We ran SevenNet-0 (machine-learned potential) on a free-standing 2D crystal of MnPTe3 (+3% biaxial strain in its plane) and found that its strain-induced change in total energy is 8.513 meV per atom and its avg. in-plane σ2D (tension > 0) is 1.078 N/m. We ran SevenNet-0 (machine-learned potential) on rhombohedral Ga5P2As2Sb (No. 160) and found that its atomic volume is 23.5 Å^3/atom. We ran PBEsol on orthorhombic KScTi2O6 (No. 38) and found that its reciprocal of the direction-averaged inverse hole effective mass is 1.595 m_e. We ran PBEsol on rhombohedral Ru4Ge3Si (No. 146) and found that its atomic volume is 13.8 Å^3/atom. When Ga3Al3AsP5 (P1) (+3% shear strain between [100] and [001]) is calculated with PBE, the computed direct band gap is 1.425 eV. We ran PBE on 2H-indium arsenide (remark: doubtful) and found that its density is 5.357 g/cm³. In the lab, InAs (zincblende, F-43m) shows a density of 5.667 g/cm³. When cubic magnesium iron hydride (Mg2FeH6) (No. 225) is calculated with GW (G0W0@PBE), the computed direct band gap is 2.889 eV. When InAlPSb (Pmm2) (-0.75% biaxial strain in the (010) plane) is calculated with HSE06, the computed direct band gap is 0.781 eV. When cubic Cs2TaNbO6 (No. 225) is calculated with SCAN, the me* is 0.43 m_e. When GaSc5N6 (Amm2) (-1% biaxial strain in the (001) plane) is calculated with PET-OMAD-S (machine-learned potential), the strain-induced change in total energy is 2.104 meV per atom and the half-trace of the in-plane stress tensor (compression negative) is -2.634 GPa. We ran r2SCAN+D3(BJ) on monoclinic ruthenium tetroxide (RuO4) (No. 15) (-0.75% biaxial strain in the (100) plane) and found that its computed direct band gap is 2.636 eV. When triclinic In2Ga3AlAs6 (No. 1) (-2.4% biaxial strain in the (001) plane) is calculated with PBEsol (remark: doubtful: it relaxed to a cell whose proportions differ from the given one's by over 8%), the reciprocal of the direction-averaged inverse hole effective mass is 0.070 m_e, the strain-induced change in total energy is 13.63 meV per atom and the half-trace of the in-plane stress tensor (compression negative) is -3.784 GPa. When TiNi2Al (Fm-3m) is calculated with PBEsol, the incompressibility is 180 GPa. When CaF2-type nickel disilicide is calculated with AM05, the incompressibility is 163 GPa. We ran PET-OMat-S (machine-learned potential) on MoSnTe4 (P3m1) (remark: doubtful: it includes the strain energy of another functional's geometry) and found that its ΔEf is 0.00 eV/atom. When tetragonal neodymium cuprate (Nd2CuO4) (No. 139) (-0.75% uniaxial strain along [001]) is calculated with LDA, the magnetic moment per atom is 0.79 μ_B/atom. When tetragonal GaInN2 (No. 123) (at 3 GPa) is calculated with MS2, the computed Eg is 0.00 eV. As measured, In0.5Ga0.5N (alloy, wurtzite, P63mc) has a band gap of 1.75 eV (film, 295 K, optical absorption). We ran PET-OMAD-S (machine-learned potential) on rock-salt LaP (Fm-3m) (+3% biaxial strain in the (001) plane) and found that its atomic volume is 28.3 Å^3/atom. When unstrained LaP (Fm-3m) is measured, the volume is 27.34 Å³/atom (diffraction). We ran PBE on tetrataenite (NiFe) and found that its ΔEf is -0.06 eV/atom. When Li3Bi (P63/mmc) (-2.4% uniaxial strain along [0001]) is calculated with PBE, the atomic volume is 20.6 Å^3/atom. We ran PET-MAD-S 1.6 (machine-learned potential) on monoclinic ScSi2NbTe8 (No. 8) and found that its atomic volume is 29.4 Å^3/atom. When a sheet of SnO (+1% uniaxial strain in its plane, at right angles to a shortest lattice vector) is calculated with WC, the VBM depth below vacuum is 5.46 eV. When Co7Pd3 (P3m1) is calculated with PET-OMat-S (machine-learned potential), the elastic stiffness coefficient c44 is 67.02 GPa. We ran SevenNet-l3i5 (machine-learned potential) on cubic spinel zinc indate and found that its atomic volume is 13.3 Å^3/atom. When trigonal Cu2ZnSnO4 (No. 164) (at 8 GPa) is calculated with LDA, the a is 3.107 Å, the c-axis length is 11.36 Å, the density is 6.561 g/cm³, the mean NN distance is 1.846 Å, the shortest center-to-vertex distance in the Sn coordination polyhedron is 2.125 Å and the maximum distance from Sn to its first-shell neighbors is 2.125 Å. When MgGePb2N4 (Ama2) is calculated with r2SCAN (remark: doubtful: it includes the strain energy of another functional's geometry), the energy difference ΔE with respect to the I-4 ordered configuration is 29.04 meV per atom. We ran PBEsol on monoclinic CdZnW2O8 (No. 3) and found that its atomic volume is 11.8 Å^3/atom. When tetragonal Ca2TiSnO6 (No. 123) is calculated with PET-OMat-S (machine-learned potential), the atomic volume is 12.6 Å^3/atom. When trigonal Sb8Se3Te (No. 156) (-3.6% biaxial strain in the (0001) plane) is calculated with PBEsol, the density of states N(E) averaged over approximately EF ± 0.4 eV is 0.398 states/eV per atom, the strain-induced change in total energy is 17.36 meV per atom and the half-trace of the in-plane stress tensor (compression negative) is -2.782 GPa. We ran r2SCAN on orthorhombic In4B4As3Sb5 (No. 25) (-0.75% uniaxial strain along [100]) and found that its density of states N(E) averaged over approximately EF ± 0.4 eV is 0.151 states/eV per atom, its strain-induced change in total energy is 0.343 meV per atom and its uniaxial stress (tension positive) is -0.509 GPa. When tausonite (strontium titanate) (+1.5% uniaxial strain along [111], other dimensions held) is calculated with rev-vdW-DF2 (remark: doubtful), the lowest zone-centre optic mode frequency (negative when imaginary) is -153.6 1/cm. We ran SevenNet-0 (machine-learned potential) on Ba2Si3Ge (P-1) and found that its ΔEf is -0.44 eV/atom.